Relaxed structures from a DFT study of interstitial Co in Te (P3121)

They can include metastable forms and reference structures, such as a clean host or a free molecule. Learned potentials proposed many of the starting structures, and made any amorphous part.

A periodic cell (CoTe117, charge -1), relaxed in r2SCAN+rVV10:
118
Lattice="11.1806 11.6192 5.9455 -11.1806 11.6192 -5.9455 -6.7084 11.6192 11.8911" pbc="T T T"
Te -9.962 11.6 -3.955
Te -5.012 8.755 -1.965
Te -7.241 12.641 -1.991
Te -9.535 16.508 -1.984
Te -5.075 16.555 -1.979
Te -5.048 6.684 0.009
Te -7.245 10.59 -0.003
Te -9.526 14.441 0.002
Te -5.044 14.477 -0.016
Te -0.612 14.496 0.006
Te -11.799 18.276 -0.001
Te -2.797 18.324 -0.01
Te -7.31 18.355 -0.031
Te -0.559 22.186 0.002
Te -0.632 6.589 0.071
Te -2.554 10.597 0.067
Te -5.515 19.35 1.945
Te -1.06 3.833 1.985
Te 3.432 3.854 1.985
Te -3.28 7.665 2.018
Te 1.144 7.7 2
Te -5.468 11.627 1.965
Te 3.434 11.563 1.975
Te -12.243 15.445 1.993
Te -7.736 15.482 1.967
Te -3.266 15.488 1.974
Te 1.208 15.511 1.991
Te -14.452 19.341 1.979
Te -10.01 19.33 1.962
Te -0.996 19.341 1.96
Te 3.465 19.347 1.984
Te -3.239 23.218 1.971
Te -0.898 11.672 2.132
Te 3.868 8.839 3.933
Te -9.554 16.487 3.941
Te -7.308 20.365 3.93
Te -2.796 20.394 3.944
Te -5.035 24.245 3.946
Te -2.84 4.87 3.972
Te -5.05 8.762 3.966
Te -0.61 8.753 3.987
Te -7.271 12.649 3.95
Te 1.747 12.641 3.961
Te -2.798 12.662 4.012
Te 6.175 12.659 3.975
Te -5.054 16.524 3.958
Te -0.573 16.531 3.978
Te 3.896 16.501 3.957
Te -11.804 20.356 3.952
Te 1.671 20.382 3.967
Te -0.577 24.25 3.97
Te -7.281 10.588 5.934
Te 1.667 10.573 5.945
Te 6.147 10.586 5.937
Te -9.538 14.422 5.921
Te 3.883 14.433 5.942
Te 8.333 14.394 5.926
Te -5.067 14.462 5.94
Te -11.832 18.28 5.899
Te -7.301 18.28 5.879
Te -2.792 18.342 5.944
Te 1.672 18.327 5.949
Te -9.573 22.117 5.89
Te -4.972 22.119 5.876
Te -7.282 26.103 5.94
Te -2.82 10.579 5.967
Te -0.573 14.464 5.96
Te -13.966 22.194 5.966
Te -0.585 22.183 5.962
Te -2.828 26.029 5.951
Te -7.608 23.183 7.744
Te -5.454 19.259 7.811
Te -5.498 11.605 7.926
Te -1.031 11.61 7.941
Te 3.438 11.595 7.936
Te -7.756 15.461 7.903
Te -3.282 15.479 7.928
Te 1.196 15.496 7.944
Te 5.664 15.472 7.935
Te -10.011 19.302 7.894
Te -1.075 19.391 7.948
Te 3.441 19.373 7.93
Te -12.137 23.221 7.942
Te -3.34 23.173 7.932
Te 1.18 23.231 7.936
Te -5.502 27.132 7.921
Te -10.003 27.162 7.92
Te -7.423 20.172 9.757
Te -7.287 12.632 9.908
Te -2.817 12.634 9.927
Te 1.635 12.605 9.906
Te -9.555 16.471 9.891
Te -5.076 16.499 9.909
Te -0.605 16.536 9.909
Te 3.892 16.545 9.909
Te -2.948 20.421 9.939
Te 1.64 20.401 9.909
Te -9.326 24.239 9.868
Te -5.32 24.159 9.889
Te -0.623 24.25 9.916
Te -2.87 28.063 9.915
Te -7.3 28.171 9.905
Te -5.045 31.999 9.908
Co -7.453 22.528 10.207
Te -5.4 22.083 11.798
Te -5.059 14.432 11.894
Te -0.579 14.475 11.896
Te -2.862 18.337 11.895
Te 1.642 18.327 11.886
Te 6.115 18.316 11.888
Te -0.62 22.191 11.903
Te -2.884 25.987 11.904
Te -5.033 29.935 11.893
Te -1.073 19.38 13.86
Te 3.441 19.36 13.861
Te 1.204 23.221 13.871
Te -1.059 27.062 13.864
Te 1.661 20.389 15.848

A periodic cell (CoTe117, atomic moments summing to 1.1 μB), relaxed in r2SCAN+rVV10:
118
Lattice="11.1806 11.6192 5.9455 -11.1806 11.6192 -5.9455 -6.7084 11.6192 11.8911" pbc="T T T"
Te -10.03 11.606 -3.957
Te -9.555 16.522 -1.977
Te -5.11 8.742 -1.935
Te -7.439 12.683 -1.868
Te -5.115 16.467 -1.939
Te -5.094 6.658 0.041
Te -0.617 6.71 0.004
Te -9.568 14.476 0.028
Te -0.572 14.482 0.043
Te -11.787 18.309 0.008
Te -7.318 18.324 0.003
Te -2.866 18.316 0.017
Te -0.622 22.193 0
Te -2.901 10.465 0.075
Te -7.374 10.578 0.062
Te -5.177 14.488 0.092
Te 3.411 3.822 1.998
Te -1.058 3.862 1.99
Te -3.305 7.695 2.01
Te 1.174 7.721 1.984
Te -5.567 11.601 2.021
Te -1.098 11.572 2
Te 3.416 11.602 1.992
Te -12.253 15.478 2.011
Te -7.787 15.5 2.02
Te -3.334 15.496 2.027
Te 1.196 15.517 2.017
Te -14.466 19.335 1.989
Te -10.007 19.35 1.989
Te -5.537 19.359 1.987
Te -1.087 19.366 1.995
Te 3.384 19.374 1.992
Te -3.295 23.229 1.986
Te -2.847 4.875 3.98
Te -5.095 8.745 3.984
Te -0.609 8.757 3.973
Te 3.875 8.756 3.956
Te -7.345 12.644 3.999
Te -2.86 12.621 3.984
Te 1.622 12.639 3.957
Te 6.101 12.645 3.971
Te -9.591 16.536 4.005
Te -5.11 16.526 4.014
Te -0.628 16.544 3.973
Te 3.863 16.532 3.98
Te -11.817 20.364 3.95
Te -7.303 20.396 3.975
Te -2.868 20.414 3.975
Te 1.596 20.406 3.972
Te -5.078 24.264 3.979
Te -0.626 24.256 3.982
Te 1.631 10.574 5.93
Te 6.11 10.578 5.949
Te -0.621 14.464 5.934
Te 3.861 14.453 5.948
Te 8.346 14.452 5.947
Te -14.115 22.152 5.867
Te -9.597 22.366 5.892
Te -7.279 26.077 5.942
Te -2.857 10.552 5.957
Te -9.57 14.464 5.973
Te -5.076 14.459 5.98
Te -11.813 18.346 5.967
Te -2.861 18.346 5.959
Te 1.607 18.332 5.953
Te -7.342 18.355 5.966
Te -5.054 22.207 5.964
Te -0.627 22.183 5.969
Te -2.842 26.052 5.969
Co -10.268 24.202 7.631
Te -5.541 11.603 7.931
Te -1.056 11.604 7.908
Te 3.42 11.623 7.891
Te -7.778 15.5 7.943
Te -3.267 15.503 7.949
Te 1.151 15.523 7.919
Te 5.653 15.459 7.928
Te 3.389 19.35 7.938
Te -10.032 19.394 7.94
Te -5.552 19.376 7.947
Te -1.08 19.377 7.933
Te -3.272 23.227 7.948
Te -5.505 27.098 7.941
Te 1.16 23.217 7.96
Te -7.839 23.393 7.972
Te -10.008 26.928 7.961
Te -12.419 23.074 8.062
Te 1.629 12.755 9.788
Te -7.324 12.639 9.912
Te -2.848 12.634 9.886
Te -9.559 16.531 9.926
Te -5.074 16.513 9.922
Te -0.614 16.48 9.903
Te 3.885 16.524 9.901
Te -7.341 20.411 9.919
Te -2.856 20.384 9.923
Te 1.604 20.389 9.914
Te -5.034 24.267 9.94
Te -0.622 24.257 9.946
Te -7.304 28.126 9.923
Te -2.859 28.128 9.937
Te -5.089 32.002 9.901
Te -9.621 24.302 10.127
Te -5.086 14.438 11.898
Te -2.839 18.295 11.894
Te 1.613 18.295 11.865
Te 6.097 18.297 11.904
Te -5.079 22.199 11.905
Te -0.612 22.18 11.913
Te 3.853 22.183 11.906
Te -2.847 26.068 11.924
Te -5.089 29.946 11.899
Te -0.57 14.236 11.973
Te -1.054 19.318 13.872
Te 3.387 19.325 13.866
Te 1.175 23.216 13.889
Te -1.057 27.116 13.893
Te 1.619 20.369 15.859

A periodic cell (CoTe54, atomic moments summing to 1 μB), relaxed in r2SCAN+rVV10 with forces of up to 0.17 eV/Å left:
55
Lattice="-13.4167 0 0 -6.7084 -11.6192 0 -6.7084 3.8731 11.8911" pbc="T T T"
Te -14.034 -8.834 0.02
Te -11.797 -4.92 0.037
Te -9.536 -1.062 0.021
Te -7.822 -7.723 1.948
Te -5.616 -3.971 1.93
Te -14.341 -3.87 1.907
Te -12.218 0.028 1.94
Te -3.265 0.123 1.899
Te -16.724 -7.757 1.977
Te -12.236 -7.742 1.994
Te -9.961 -3.878 2.001
Te -7.756 -0.003 2.006
Te -16.371 -2.8 3.566
Te -13.998 1.141 3.818
Te -18.548 -6.789 3.9
Te -13.999 -6.694 3.935
Te -9.556 -6.698 3.932
Te -11.726 -2.846 3.945
Te -9.533 1.02 3.935
Te -4.956 0.963 3.938
Te -7.232 -2.897 3.963
Te -16.39 -4.913 5.829
Te -13.95 -0.956 5.818
Te -18.528 -8.875 5.945
Te -14.03 -8.816 5.931
Te -9.562 -8.835 5.93
Co -15.906 -2.458 5.949
Te -20.76 -5.028 5.952
Te -11.805 -4.924 5.965
Te -9.566 -1.092 5.953
Te -18.136 -1.208 6.08
Te -21.197 -7.752 7.923
Te -16.743 -7.789 7.906
Te -12.255 -7.735 7.91
Te -9.984 -3.876 7.937
Te -14.713 -3.709 7.903
Te -7.753 -0.033 7.902
Te -18.965 -3.996 7.958
Te -12.207 0.057 8.001
Te -16.61 0.115 8.079
Te -14.008 -6.718 9.85
Te -22.948 -6.704 9.88
Te -18.491 -6.74 9.855
Te -20.711 -2.883 9.89
Te -11.727 -2.828 9.885
Te -16.401 -2.75 9.933
Te -9.488 1.02 9.863
Te -18.468 1.107 9.926
Te -13.953 1.088 9.912
Te -16.336 -4.951 11.879
Te -25.197 -4.945 11.869
Te -22.896 -1.088 11.863
Te -14.117 -1.116 11.856
Te -11.778 2.778 11.881
Te -7.323 2.793 11.862

A periodic cell (CoTe117, atomic moments summing to 1.1 μB), relaxed in r2SCAN+rVV10 with forces of up to 0.12 eV/Å left:
118
Lattice="11.1806 11.6192 5.9455 -11.1806 11.6192 -5.9455 -6.7084 11.6192 11.8911" pbc="T T T"
Te -9.905 11.699 -3.824
Te -5.06 8.815 -1.978
Te -9.509 16.527 -1.991
Te -5.045 16.544 -1.993
Te -7.269 12.697 -1.939
Te -5.058 6.73 -0.01
Te -0.575 6.714 -0.002
Te -7.31 10.599 0.034
Te -2.828 10.573 0.006
Te -0.628 14.41 0.009
Te -9.523 14.473 0.024
Te -5.05 14.483 0.011
Te -11.711 18.311 -0.008
Te -7.277 18.341 -0.01
Te -2.841 18.303 0.004
Te -0.304 22.096 0.091
Te -14.31 19.321 1.874
Te -1.025 3.859 1.98
Te 3.461 3.874 1.969
Te -3.26 7.741 1.963
Te 1.222 7.736 1.974
Te -5.508 11.63 1.992
Te -1.041 11.616 1.986
Te 3.438 11.629 1.983
Te -12.227 15.502 2.001
Te -7.742 15.518 2.001
Te -3.272 15.515 1.993
Te 1.165 15.454 1.98
Te -1.07 19.307 2.011
Te -9.952 19.353 1.981
Te -5.514 19.392 1.972
Te 3.225 19.48 1.983
Te -3.285 23.224 1.985
Te -2.815 4.923 3.949
Te -5.047 8.775 3.942
Te -0.563 8.779 3.949
Te -5.069 16.581 3.941
Te -11.766 20.421 3.947
Te 3.896 8.793 3.952
Te -7.313 12.682 3.953
Te -2.829 12.688 3.953
Te 1.64 12.675 3.955
Te 6.14 12.656 3.956
Te -9.547 16.55 3.976
Te -0.597 16.525 3.955
Te 3.866 16.524 3.956
Te -7.301 20.423 3.962
Te -2.853 20.401 3.968
Te -5.059 24.292 3.954
Te -0.602 24.348 4.018
Te 1.53 20.495 4.06
Te -13.927 22.291 5.842
Te -7.297 10.603 5.929
Te -2.81 10.593 5.91
Te 1.669 10.588 5.935
Te 6.134 10.578 5.943
Te 8.374 14.447 5.946
Te -5.089 14.481 5.934
Te -0.595 14.45 5.944
Te 3.881 14.463 5.948
Te -7.297 18.344 5.946
Te -2.844 18.331 5.945
Te -9.543 22.216 5.944
Te -7.292 26.059 5.93
Te -9.541 14.475 5.96
Te -11.793 18.372 5.951
Te 1.609 18.356 5.955
Te -5.062 22.225 5.951
Te -0.632 22.255 5.999
Te -2.833 26.104 5.962
Te -1.026 11.626 7.878
Te 3.436 11.632 7.916
Te -5.491 11.728 7.855
Te -7.75 15.493 7.941
Te -3.296 15.517 7.896
Te 1.183 15.489 7.918
Te 5.676 15.496 7.92
Te -10 19.38 7.933
Te -5.511 19.384 7.921
Te -1.063 19.368 7.933
Te 3.408 19.368 7.931
Te -7.748 23.233 7.926
Te -3.289 23.255 7.944
Te -9.987 27.093 7.91
Te -5.528 27.096 7.927
Te -12.186 23.29 8.008
Te 1.177 23.263 7.957
Te -5.111 32.038 9.573
Te -2.82 12.754 9.793
Te -7.205 12.616 9.92
Te 1.634 12.662 9.895
Te -9.537 16.529 9.914
Te -0.626 16.515 9.886
Te 3.88 16.529 9.899
Te -5.066 16.552 9.897
Te -7.297 20.411 9.906
Te -2.835 20.42 9.917
Te 1.62 20.398 9.911
Te -9.527 24.279 9.917
Te -5.085 24.289 9.922
Te -0.614 24.302 9.934
Te -7.363 28.083 9.891
Te -2.854 28.2 9.91
Te -5.188 29.964 11.804
Te -0.603 14.446 11.875
Te -5.031 14.464 11.873
Te -2.817 18.335 11.894
Te 1.586 18.283 11.859
Te 6.165 18.316 11.855
Te -5.062 22.215 11.906
Te -0.581 22.216 11.911
Te -2.845 26.119 11.893
Co -4.731 32.433 11.983
Te 3.378 19.297 13.825
Te -1.025 19.358 13.87
Te 1.221 23.238 13.88
Te -1.052 27.131 13.873
Te 1.691 20.377 15.852

A periodic cell (CoTe54, charge +1, net moment 2 μB), relaxed in HSE06:
55
Lattice="-13.4167 0 0 -6.7084 -11.6192 0 -6.7084 3.8731 11.8911" pbc="T T T"
Te -13.991 -8.764 0.023
Te -9.508 -8.768 0.012
Te -11.734 -4.951 0.004
Te -7.271 -4.88 0.02
Te -2.856 -4.902 0.005
Te -5.066 -0.993 0.022
Te -9.935 -3.94 1.938
Te -12.25 0.052 1.856
Te -16.726 -7.696 1.992
Te -12.25 -7.738 1.999
Te -7.76 -7.726 1.98
Te -14.533 -3.877 1.972
Te -5.531 -3.855 1.996
Te -7.779 -0.032 1.964
Te -3.342 0.019 1.999
Te -11.775 -3.119 3.873
Te -7.266 -2.884 3.947
Te -9.5 0.969 3.94
Te -13.898 1.08 3.896
Te -18.439 -6.688 3.953
Te -13.967 -6.726 3.96
Te -9.476 -6.75 3.951
Te -16.195 -2.847 3.962
Te -5.051 1.019 3.957
Co -11.754 -0.578 4.497
Te -22.92 -8.778 5.959
Te -18.432 -8.711 5.979
Te -13.995 -8.745 5.978
Te -11.726 -5.014 6.018
Te -20.703 -4.915 5.971
Te -16.234 -4.893 5.967
Te -9.5 -1.082 5.981
Te -18.489 -1.035 5.959
Te -13.908 -0.967 5.998
Te -21.188 -7.734 7.935
Te -12.25 -7.749 7.949
Te -18.972 -3.86 7.945
Te -14.492 -3.873 7.941
Te -16.765 0.001 7.935
Te -16.723 -7.68 7.961
Te -10.004 -3.87 7.956
Te -7.804 0.045 7.983
Te -12.221 0.082 8.009
Te -22.912 -6.741 9.888
Te -18.455 -6.684 9.906
Te -13.976 -6.741 9.897
Te -20.684 -2.857 9.91
Te -16.2 -2.857 9.897
Te -11.743 -2.819 9.877
Te -18.453 0.979 9.905
Te -9.531 1.047 9.913
Te -13.974 1.059 9.927
Te -11.739 -4.833 11.883
Te -16.216 2.824 11.883
Te -7.339 2.797 11.86

A periodic cell (CoTe54, net moment 1 μB), relaxed in HSE06 with forces of up to 0.12 eV/Å left:
55
Lattice="-13.4167 0 0 -6.7084 -11.6192 0 -6.7084 3.8731 11.8911" pbc="T T T"
Te -16.281 -5.063 0.028
Te -7.312 -4.909 -0.001
Te -5.108 -1.028 0.02
Te -12.226 -7.756 1.932
Te -16.737 -7.702 1.927
Te -14.518 -3.929 1.941
Te -10.019 -3.885 1.934
Te -5.572 -3.772 1.915
Te -7.765 0.06 1.915
Te -7.703 -7.754 1.955
Te -12.221 -0.027 1.971
Te -3.32 -0.001 1.962
Te -18.46 -6.631 3.797
Te -9.513 1.121 3.809
Te -9.45 -6.767 3.893
Te -13.945 -6.743 3.882
Te -16.212 -2.881 3.889
Te -11.763 -2.914 3.874
Te -7.256 -2.817 3.882
Te -13.934 0.952 3.933
Te -5.019 1.005 3.924
Te -9.553 -0.927 5.816
Te -22.899 -8.805 5.904
Te -13.987 -8.771 5.896
Te -16.296 -4.988 5.86
Te -20.671 -4.912 5.886
Te -11.75 -4.949 5.891
Te -14.088 -1.156 5.896
Te -18.461 -1.046 5.923
Te -18.472 -8.973 6.021
Co -10.271 1.016 7.489
Te -21.145 -7.784 7.877
Te -16.766 -7.767 7.906
Te -12.239 -7.752 7.88
Te -14.537 -3.965 7.861
Te -18.956 -3.895 7.879
Te -10.027 -3.884 7.863
Te -16.726 -0.016 7.897
Te -7.851 0.082 7.936
Te -12.453 -0.297 8.046
Te -22.888 -6.726 9.808
Te -20.667 -2.894 9.834
Te -18.483 -6.739 9.873
Te -13.929 -6.732 9.851
Te -11.764 -2.968 9.855
Te -16.182 -2.913 9.854
Te -18.424 1.003 9.852
Te -14.063 1.022 9.907
Te -9.487 1.03 10.018
Te -20.682 -4.929 11.848
Te -18.445 -1.059 11.844
Te -16.184 2.863 11.819
Te -25.154 -4.997 11.867
Te -16.19 -4.933 11.877
Te -20.665 2.844 11.882

A periodic cell (CoTe54, charge -1), relaxed in HSE06 with forces of up to 0.13 eV/Å left:
55
Lattice="-13.4167 0 0 -6.7084 -11.6192 0 -6.7084 3.8731 11.8911" pbc="T T T"
Te -18.484 -8.78 0.038
Te -9.566 -8.704 0.009
Te -7.279 -4.863 0.007
Te -9.601 -1.133 0.02
Te -0.619 -0.994 -0.001
Te -14.072 -8.84 0.059
Te -15.898 -4.866 0.099
Te -5.474 -3.844 1.943
Te -3.33 0.045 1.942
Te -16.749 -7.82 2.025
Te -12.349 -7.718 1.995
Te -7.835 -7.679 1.981
Te -10.022 -3.853 2.014
Te -7.835 -0.045 1.953
Te -12.29 0.057 1.985
Te -14.25 -3.783 2.108
Te -18.451 -6.73 3.941
Te -9.547 -6.641 3.923
Te -16.126 -2.79 3.947
Te -7.155 -2.844 3.919
Te -9.533 0.933 3.932
Te -5.053 1.002 3.914
Te -14.025 -6.699 3.956
Te -11.653 -2.81 3.958
Te -13.982 1.061 3.954
Te -9.562 -8.713 5.931
Te -20.674 -4.89 5.901
Te -11.803 -4.869 5.935
Te -9.552 -1.159 5.885
Te -18.394 -1.103 5.867
Te -18.47 -8.725 5.97
Te -14.011 -8.742 5.965
Te -16.217 -4.796 5.971
Te -13.975 -0.968 5.984
Te -7.612 -0.006 7.746
Te -21.254 -7.73 7.92
Te -12.302 -7.662 7.929
Te -16.743 -7.631 7.916
Te -18.933 -3.886 7.873
Te -10.053 -3.884 7.935
Te -16.823 0.009 7.926
Te -12.2 0.027 7.948
Te -14.509 -3.771 7.975
Te -20.882 -3.02 9.761
Te -18.714 0.945 9.845
Te -9.261 0.987 9.8
Te -22.962 -6.784 9.905
Te -18.473 -6.674 9.87
Te -14.01 -6.671 9.896
Te -16.303 -2.764 9.908
Te -11.688 -2.832 9.938
Te -13.948 1.025 9.883
Co -20.839 -0.669 10.233
Te -18.817 -1.141 11.732
Te -11.746 2.878 11.855

A periodic cell (CoTe54, charge -1), relaxed in HSE06 with forces of up to 0.15 eV/Å left:
55
Lattice="-13.4167 0 0 -6.7084 -11.6192 0 -6.7084 3.8731 11.8911" pbc="T T T"
Te -18.569 -8.876 0.041
Te -14.06 -8.925 0.027
Te -7.251 -4.838 0.037
Te -9.574 -1.164 0.042
Te -16.114 -5.043 0.238
Te -12.351 -7.672 1.923
Te -3.291 0.044 1.942
Te -16.812 -7.935 2.026
Te -7.833 -7.654 1.986
Te -5.431 -3.807 1.996
Te -12.328 0.004 1.959
Te -7.814 -0.008 1.976
Te -14.391 -3.783 2.053
Te -9.934 -3.77 2.088
Te -18.45 -6.755 3.945
Te -14.048 -6.668 3.881
Te -9.544 -6.587 3.918
Te -11.694 -2.759 3.939
Te -13.977 1.043 3.944
Te -9.556 0.988 3.915
Te -5.004 1.036 3.902
Te -16.154 -2.761 3.963
Te -7.121 -2.803 3.958
Te -14.022 -8.711 5.895
Te -9.539 -8.689 5.918
Te -20.632 -4.878 5.921
Te -11.87 -4.857 5.903
Te -9.53 -1.078 5.918
Te -18.395 -1.023 5.894
Te -18.462 -8.753 5.968
Te -16.219 -4.799 5.99
Te -13.97 -0.993 5.973
Te -7.684 0.108 7.761
Te -21.244 -7.715 7.921
Te -12.309 -7.658 7.883
Te -16.709 -7.616 7.887
Te -18.905 -3.87 7.91
Te -10.136 -3.911 7.901
Te -16.684 0.045 7.906
Te -12.187 0.026 7.948
Te -14.478 -3.765 7.973
Te -20.927 -3.197 9.739
Te -18.475 1.006 9.843
Te -9.347 1.036 9.769
Te -22.982 -6.827 9.905
Te -18.426 -6.704 9.867
Te -14.01 -6.702 9.858
Te -11.725 -2.868 9.938
Te -16.259 -2.738 9.901
Te -13.92 1.026 9.893
Co -20.958 -0.76 10.396
Te -18.686 -1.088 11.708
Te -16.253 -4.808 11.89
Te -7.354 2.784 11.863
Te -11.729 2.86 11.869

A periodic cell (CoTe54, charge +3), relaxed in HSE06 with forces of up to 0.11 eV/Å left:
55
Lattice="-13.4167 0 0 -6.7084 -11.6192 0 -6.7084 3.8731 11.8911" pbc="T T T"
Te -18.279 -8.824 0.028
Te -9.587 -8.788 0.01
Te -16.169 -4.952 0.005
Te -0.674 -1.118 0.028
Te -5.08 -1.029 0.039
Te -9.778 -0.713 0.096
Co -15.902 -9.761 0.397
Te -5.489 -3.941 1.928
Te -16.645 -7.795 2.021
Te -7.875 -7.769 1.984
Te -12.228 -7.651 2.047
Te -14.488 -3.886 2.019
Te -10.1 -3.818 1.963
Te -3.347 0.011 2.009
Te -7.897 0.23 2
Te -12.431 -0.056 2.053
Te -9.563 -6.74 3.938
Te -7.177 -2.942 3.88
Te -14.028 -6.742 3.959
Te -16.227 -2.881 3.956
Te -11.797 -2.861 3.954
Te -14.099 0.963 4.037
Te -5.052 1.07 3.955
Te -9.633 1.022 4.092
Te -18.618 -6.698 4.152
Te -20.552 -4.97 5.849
Te -11.841 -4.961 5.928
Te -14.013 -8.815 5.971
Te -22.894 -8.748 5.993
Te -16.219 -4.904 5.992
Te -14.056 -1.095 6.001
Te -9.556 -1.066 5.971
Te -5.051 -0.976 5.954
Te -18.554 -8.797 6.05
Te -20.978 -7.785 7.867
Te -12.341 -7.763 7.94
Te -10.052 -3.945 7.863
Te -18.859 -3.815 7.898
Te -7.795 0.003 7.946
Te -16.685 -7.787 7.956
Te -14.518 -3.885 7.969
Te -16.76 0.038 7.952
Te -12.291 -0.048 7.962
Te -20.686 -2.689 9.728
Te -22.857 -6.662 9.784
Te -18.41 -6.777 9.899
Te -14.036 -6.789 9.919
Te -16.266 -2.859 9.89
Te -11.643 -2.897 9.873
Te -13.982 0.939 9.934
Te -9.527 0.969 9.923
Te -18.493 1.062 9.893
Te -20.461 -4.759 11.73
Te -13.972 -1.124 11.883
Te -18.515 -0.982 11.889

A periodic cell (CoTe54, charge +3, net moment 2 μB), relaxed in HSE06:
55
Lattice="-13.4167 0 0 -6.7084 -11.6192 0 -6.7084 3.8731 11.8911" pbc="T T T"
Te -9.565 -8.777 0.029
Te -5.069 -8.717 0.042
Te -7.276 -4.954 0.014
Te -11.763 -4.87 0.02
Te -5.071 -1.061 0.01
Co -16.014 -9.794 0.497
Te -7.855 -7.747 2.019
Te -16.785 -7.61 2.046
Te -14.495 -3.85 1.987
Te -5.517 -3.908 1.984
Te -10.049 -3.84 2.001
Te -12.336 -0.017 2.008
Te -7.852 0.021 2.005
Te -3.348 -0.003 1.982
Te -12.2 -7.645 2.072
Te -7.214 -2.928 3.948
Te -14.02 -6.697 3.952
Te -9.549 -6.732 3.986
Te -16.219 -2.861 3.959
Te -11.755 -2.842 3.98
Te -14.026 0.997 3.972
Te -9.566 0.96 4.016
Te -5.033 1.032 3.969
Te -18.58 -6.691 4.083
Te -14.041 -8.79 5.925
Te -22.918 -8.781 5.985
Te -18.547 -8.808 5.991
Te -20.636 -4.942 5.96
Te -16.246 -4.908 5.973
Te -11.815 -4.926 5.959
Te -14.03 -1.074 5.963
Te -9.545 -1.084 5.967
Te -18.466 -1.021 5.953
Te -21.092 -7.783 7.92
Te -16.734 -7.787 7.914
Te -12.336 -7.751 7.904
Te -14.512 -3.874 7.945
Te -10.061 -3.916 7.913
Te -18.893 -3.831 7.926
Te -16.735 0.016 7.93
Te -12.264 -0.044 7.936
Te -7.778 0.008 7.92
Te -22.974 -6.827 9.807
Te -20.666 -2.718 9.791
Te -18.413 -6.78 9.88
Te -14.002 -6.728 9.892
Te -16.227 -2.86 9.909
Te -11.72 -2.812 9.863
Te -18.446 1.045 9.912
Te -13.948 0.959 9.908
Te -9.504 1.028 9.886
Te -20.429 -4.767 11.783
Te -22.921 -1.005 11.878
Te -16.342 2.782 11.883
Te -7.338 2.83 11.89

A periodic cell (CoTe54, net moment 3 μB), relaxed in HSE06:
55
Lattice="-13.4167 0 0 -6.7084 -11.6192 0 -6.7084 3.8731 11.8911" pbc="T T T"
Te -9.489 -8.82 0.004
Te -16.267 -5.008 0.003
Te -7.305 -4.948 0.015
Te -5.039 -1.06 0.009
Te -16.725 -7.708 1.916
Te -12.207 -7.719 1.939
Te -14.532 -3.873 1.924
Te -10.004 -3.864 1.946
Te -5.519 -3.838 1.93
Te -7.744 0.042 1.916
Te -7.726 -7.757 1.965
Te -12.262 0.008 1.969
Te -3.273 0.022 1.96
Te -18.419 -6.684 3.834
Te -9.468 1.091 3.831
Te -9.461 -6.758 3.907
Te -13.945 -6.698 3.877
Te -16.224 -2.877 3.879
Te -11.745 -2.876 3.887
Te -7.217 -2.882 3.898
Te -13.992 0.955 3.927
Te -4.997 1.019 3.905
Te -9.473 -0.959 5.849
Te -22.92 -8.798 5.92
Te -13.952 -8.726 5.884
Te -16.331 -5.088 5.926
Te -20.662 -4.93 5.908
Te -11.74 -4.912 5.901
Te -14.222 -1.266 5.868
Te -18.444 -1.036 5.907
Te -18.567 -8.957 5.992
Co -10.308 1.014 7.388
Te -21.187 -7.78 7.908
Te -16.794 -7.77 7.867
Te -12.235 -7.717 7.884
Te -14.579 -3.967 7.856
Te -18.926 -3.901 7.887
Te -10.028 -3.861 7.882
Te -16.737 -0.019 7.9
Te -7.75 0.064 7.926
Te -12.532 -0.31 7.971
Te -22.911 -6.723 9.846
Te -13.953 -6.7 9.833
Te -20.643 -2.892 9.846
Te -18.464 -6.769 9.878
Te -16.206 -2.912 9.861
Te -11.768 -2.913 9.855
Te -18.429 1.015 9.861
Te -14.067 0.966 9.907
Te -9.463 1.027 9.943
Te -16.194 2.861 11.849
Te -25.169 -4.958 11.87
Te -20.651 -4.911 11.856
Te -18.445 -1.04 11.865
Te -20.672 2.87 11.873

A periodic cell (CoTe54, charge -1), relaxed in DD-RSH-CAM:
55
Lattice="-13.4167 0 0 -6.7084 -11.6192 0 -6.7084 3.8731 11.8911" pbc="T T T"
Te -9.614 -1.201 0.037
Te -14.006 -1.041 0.03
Te -14.108 -9.023 0.069
Te -18.502 -8.83 0.052
Te -16.091 -4.947 0.155
Te -12.336 -7.679 1.929
Te -3.304 0.068 1.944
Te -16.7 -7.809 2.03
Te -7.812 -7.653 1.973
Te -5.525 -3.786 1.974
Te -12.228 0.038 1.992
Te -7.809 0.039 1.965
Te -14.32 -3.8 2.076
Te -9.92 -3.758 2.051
Te -18.443 -6.685 3.933
Te -14.048 -6.692 3.91
Te -9.564 -6.602 3.912
Te -16.152 -2.776 3.95
Te -7.243 -2.744 3.925
Te -9.579 1.013 3.908
Te -13.974 1.074 3.936
Te -5.041 1.102 3.893
Te -11.681 -2.804 3.961
Te -5.068 -1.056 5.847
Te -9.567 -8.74 5.917
Te -7.308 -4.913 5.891
Te -9.605 -1.166 5.92
Te -14.002 -1.025 5.947
Te -18.475 -8.756 5.955
Te -14.017 -8.784 5.957
Te -11.836 -4.969 5.986
Te -16.21 -4.852 5.971
Te -18.922 -3.828 7.837
Te -7.735 0.108 7.752
Te -21.233 -7.678 7.905
Te -16.687 -7.665 7.906
Te -12.236 -7.674 7.93
Te -10.035 -3.894 7.933
Te -16.711 0.027 7.88
Te -12.226 0.038 7.924
Te -14.437 -3.807 7.953
Te -20.854 -3.128 9.737
Te -9.411 1.019 9.817
Te -23.005 -6.769 9.881
Te -18.444 -6.684 9.864
Te -13.982 -6.69 9.895
Te -11.72 -2.852 9.93
Te -16.261 -2.775 9.875
Te -18.456 1.002 9.862
Te -13.98 1.063 9.868
Co -20.779 -0.635 10.394
Te -18.601 -1.183 11.832
Te -16.276 -4.87 11.887
Te -14.05 -1.01 11.884
Te -11.781 2.834 11.868
